DFT results

According to DFT (r2SCAN), Zn₇Mo [Fm-3m, no. 225] has a bulk elastic modulus of 118 GPa. According to r²SCAN+U+rVV10, CuVP₂O₈ [P2₁/m, no. 11] has a bulk elastic modulus of 66 GPa. At the DFT (r2SCAN) level, TaBa₃NaO₆ [R-3c, no. 167] shows a bulk elastic modulus of 93 GPa. As measured, BaMoO4 (I41/a) has a bulk modulus of 56 GPa (scheelite, high-pressure synchrotron powder X-ray diffraction). At the r²SCAN+U+rVV10 level, scheelite-type BaMoO4 [I41/a] shows a bulk elastic modulus of 68 GPa. According to r²SCAN+rVV10, PtCs₂Sb₂ [Cmcm, no. 63] has a bulk elastic modulus of 19 GPa. According to DFT (r2SCAN), NaBaIrH6 [F-43m] has a bulk elastic modulus of 36 GPa. At the r²SCAN+rVV10 level, Cu₂BaGeS₄ [P3₁21, no. 152] shows a bulk elastic modulus of 67 GPa. At the r²SCAN+rVV10 level, MgTl₂SiSe₄ [I-42m, no. 121] shows a bulk elastic modulus of 33 GPa. According to DFT (r2SCAN), Ga₁₀CdO₁₆ [R3m, no. 160] has a bulk elastic modulus of 188 GPa. According to DFT (LDA), orthorhombic V₂C has a bulk elastic modulus of 276 GPa. At the r²SCAN+rVV10 level, TiBa₄P₄ [P-43n, no. 218] shows a bulk elastic modulus of 45 GPa. According to DFT (r2SCAN), SrBaSiS₄ [P2₁/c, no. 14] has a bulk elastic modulus of 40 GPa. According to r²SCAN+U+rVV10, CrNdO₃ [Pnma, no. 62] has a bulk elastic modulus of 198 GPa. According to DFT-PBEsol, Zr₈RhY₇N₁₆ [P-1, no. 2] has a bulk elastic modulus of 218 GPa. At the DFT (r2SCAN) level, Ca4Zr4Ge7SiO28 [P1] shows a bulk elastic modulus of 128 GPa. According to DFT (r2SCAN), SnAl₄Cu₁₅ [P4/m, no. 83] has a bulk elastic modulus of 147 GPa.